First-principles data

Task: estimate the SevenNet-0 (machine-learned potential) result for tin at the aluminum position (SnAl) in calcite-type aluminum orthoborate (space group R3̄c) (substituted fraction x = 1/8).
Answer: substitution energy 5.12 eV

Task: estimate the vdW-DF result for neutral antisite aluminum on the antimony sublattice (AlSb) in zincblende aluminum antimonide (32-atom supercell) (remark: doubtful).
Answer: total magnetic moment per cell 0.232 Bohr magnetons and max. atomic spin moment m_s 0.046 Bohr magnetons

Task: estimate the r²SCAN result for CsCu₂I₃ (space group Cmcm).
Answer: calculated largest energy gap near the Fermi level 2.293 eV and calculated E_gap (HOMO-LUMO) 2.293 eV

Task: estimate the r²SCAN result for WGeSi (space group Cm).
Answer: a 7.984 angstrom, length of lattice vector b 4.625 angstrom and lattice parameter c 12.23 angstrom

Task: estimate the GGA-PBE result for La₂NiO₆Sn (space group P2₁/c).
Answer: Debye temperature (elastic) 402.9 K

Task: estimate the LDA result for Ga₂SeTe (space group R3m).
Answer: calculated lowest direct bandgap 0.283 eV
Experimentally, GaTe0.5Se0.5 (alloy, monoclinic, C2/m) has a band gap of 1.8 eV (nanostructure, photoluminescence).

Q: What does GGA-PBE give for HfMoN₂(112̄0) surface (space group P6̄m2) (film thickness 10.8 Å)?
A: The vacuum work function is 3.04 eV.

Q: What does r²SCAN give for α-zirconium(101̄1) surface (film thickness 12.1 Å) (remark: doubtful: it includes the strain energy of another functional's geometry)?
A: The surface energy γ is 1.72 J/m^2.
In experiments on Zr (α (hcp), P63/mmc), the mean surface energy is 1.9 J/m².

Task: estimate the r²SCAN result for P substituting for C (next to 4 Si) in GeSi2C2Sn (space group P3m1) (1 in 8).
Answer: a 3.591 angstrom, lattice parameter c 8.739 angstrom, average distance from the dopant site to its 4 nearest neighbors 2.382 angstrom and relative change in volume per atom 4.741 %

Q: What does GGA-PBE give for neutral antisite tantalum on the silver sublattice (TaAg) in AgTa₂ (space group Cmmm) (36-atom supercell)?
A: The DOS within ~0.4 eV of E_F is 0.921 states/eV per atom.

Task: estimate the SevenNet-l3i5 (machine-learned potential) result for Sb₂Sn₂Ti₃ (space group C2/m).
Answer: formation energy per atom -0.33 eV/atom

Task: estimate the GGA-PBEsol result for palladium monosilicide(001) surface (space group Pmmn) (film thickness 20.0 Å).
Answer: DOS within ~0.2 eV of E_F 0.204 states/eV per atom

Task: estimate the r²SCAN result for WC-type molybdenum monocarbide.
Answer: a 2.910 angstrom and lattice parameter c 2.818 angstrom
As measured, it has a = 2.9, c = 2.81 Å (simple hexagonal).

Task: estimate the GGA-PBE result for AlRu₃Sc₂ (space group P3̄m1).
Answer: D_calc 7.480 g/cm3, mean nearest-neighbour (NN) spacing 2.658 angstrom, a 4.459 angstrom, lattice parameter c 5.416 angstrom, average distance d_avg from Sc to the 8 nearest atoms 2.729 angstrom and average distance d_avg from Al to the 8 nearest atoms 2.712 angstrom

Q: What does revPBE give for Al₂NiTa(100) surface (space group I4̄m2) (film thickness 7.5 Å)?
A: The calculated energy band gap is 0.00 eV.

Task: estimate the vdW-DF result for AgO₄Sr₂(001) surface (space group I4/mmm) (film thickness 12.5 Å) (remark: doubtful).
Answer: DOS within ~0.2 eV of E_F 0.296 states/eV per atom